First-principles data

NaBaCeNbO6 (F-43m) was studied in GGA-PBEsol, where its theoretical E_g^dir equals 2.212 eV.

Within HSE06@PBE, MgCd2SeTe2 (Cm) (-1.5% [010] uniaxial strain) is found to have a theoretical E_g^dir of 1.783 eV.

Within LDA (VWN), PbSnBr4 (R-3m) is found to have a theoretical E_g^dir of 2.020 eV.

PbTiO3 (lead(II) titanate) (Amm2) (with the lattice vectors of PbZrO3) was studied in B3LYP, where its theoretical E_g^dir equals 4.407 eV.

Within HSE06@PBE, LaOI (lanthanum oxide iodide) (P4/nmm) is found to have a theoretical E_g^dir of 5.129 eV. Experiment gives it an optical gap of 4.82 eV (powder, diffuse reflectance edge).

Within DFT-LDA, AlB5N6 (P-62m) (at 0.5 GPa) is found to have a theoretical E_g^dir of 3.663 eV.

Pb2TiSnO6 (P4mm) (under biaxial strain of +2.4% in the (110) plane) was studied in GGA-PBE, where its theoretical E_g^dir equals 2.056 eV.

Cd3Ga2SnO8 (Cm) (under biaxial strain of +1.2% in the (001) plane) was studied in r2SCAN+rVV10, where its theoretical E_g^dir equals 1.029 eV.

Within GGA-PBE, LiAlSn2P4 (I-4) (at 1.5 GPa) is found to have a theoretical E_g^dir of 1.232 eV.

Within GGA-PBE, Ga5AlAs6 (C222) (under biaxial strain of -2% in the (001) plane) is found to have a theoretical E_g^dir of 0.485 eV.

Within HSE06@PBE, PbFCl-type zirconium oxide sulfide (under biaxial strain of -1.5% in the (001) plane) is found to have a theoretical E_g^dir of 1.763 eV.

Within HSE, BIBO (BIBO) is found to have a theoretical E_g^dir of 5.722 eV.